With PBEsol, we obtain for AlYO₃ (P3m1, no. 156) an elastic Debye temperature of 400.1 K.

With WC, we obtain for ThCr2Si2-type ScCo₂Si₂ a density of states within about 0.2 eV of the Fermi level of 0.502 states/eV per atom.

With PBEsol, we obtain for ordered K₀.₇₅Na₀.₂₅F (Pm3̄m, no. 221) a bulk modulus of 36 GPa.

Calculations on ordered Zr₀.₅Hf₀.₅C (P4/mmm, no. 123) with PBEsol yield a density of 9.777 g/cm³, a mean distance to the nearest neighbour of 2.319 Å, a lattice constant a of 3.280 Å, a lattice constant c of 4.639 Å and a mean distance from the Hf site to its 6 nearest neighbours of 2.319 Å.

With r2SCAN+SOC, we obtain for NbCu (P6₃/mmc, no. 194) a volume of 16 Å³/atom.

With PBEsol, we obtain for rutile SnO2 (P42/mnm) (-3% biaxial strain in the (001) plane, other dimensions held) a lowest optical phonon at the zone centre (negative if imaginary) of -33.72 cm⁻¹.

Calculations on AlB2-type TaB2 (P6/mmm) (-2% biaxial strain in the (11-20) plane) with PBEsol yield a density of states within about 0.2 eV of the Fermi level of 0.305 states/eV per atom, a mean Fermi velocity of 9.148 10⁵ m/s, a Drude plasma energy (mean over directions) of 9.255 eV, a resistivity times mean free path, ρλ (mean over directions) of 5.789 10⁻¹⁶ Ω m², an energy relative to the unstrained cell of 15.74 meV/atom and a mean in-plane stress, positive in tension of -14.46 GPa.

With AM05, we obtain for zinc-blende ZnS (F-43m) (at 3 GPa) a mean electron effective mass of 0.18 m_e. Measurements on ZnS (zincblende, F-43m) at ambient pressure find an electron mass of 0.34 m_e (average mass at zone centre).

With PBEsol, we obtain for InScAl₂N₄ (R3̄m, no. 166) an elastic Debye temperature of 787.8 K.

Calculations on Ru₂GeTi (P4/mmm, no. 123) with r2SCAN (remark: doubtful) yield a density of states within about 0.2 eV of the Fermi level of 0.244 states/eV per atom.

With PBEsol, we obtain for rock-salt CaS (Fm3̄m, no. 225) a hole mass (harmonic mean over directions) of 0.472 m_e, a shear modulus (Hill average) of 41.91 GPa, a Young's modulus (Hill average) of 102.5 GPa, an elastic constant C11 of 138.9 GPa and an elastic constant C12 of 23.02 GPa.

Calculations on LiAlGe (I41md) with r2SCAN yield a density of states within about 0.2 eV of the Fermi level of 0.304 states/eV per atom.

With r2SCAN, we obtain for AlB2-type YB₂ (P6/mmm, no. 191) (P = 8 GPa) a volume of 12 Å³/atom. Experiment gives YB2 (P6/mmm) at ambient pressure a volume of 12.12 Å³/atom (diffraction).

Calculations on hexagonal close-packed Zr with optB86b-vdW yield a volume of 23 Å³/atom. Experiment gives it a volume of 23.28 Å³/atom (diffraction).

With SCAN, we obtain for InGa2AlP4 (P-4m2) a volume of 22 Å³/atom.

With PBEsol, we obtain for ordered Ga₀.₅Al₀.₅N (P4/mmm, no. 123) (P = 5 GPa) (remark: without LO-TO splitting) a highest zone-center phonon frequency of 661 cm-1.